Computed values

Task: estimate the PET-OMat-S (machine-learned potential) result for beta-lithium aluminide.
Answer: lowest optical phonon at the zone centre (negative if imaginary) 266.7 cm⁻¹

Q: What does PBEsol give for tetragonal Li2SiN2 (I4/mmm) (at the lattice parameters of Li2CN2)?
A: The hole mass (harmonic mean over directions) is 1.386 m_e.

Task: estimate the r2SCAN result for delafossite CuGaO2 (R-3m).
Answer: volume 11.0 Å³ per atom
Experimentally, CuGaO2 (R-3m) has a volume of 11.32 Å³/atom (diffraction).

Q: What does PBEsol give for full-Heusler ScPd2Sn?
A: The bulk modulus is 142 GPa.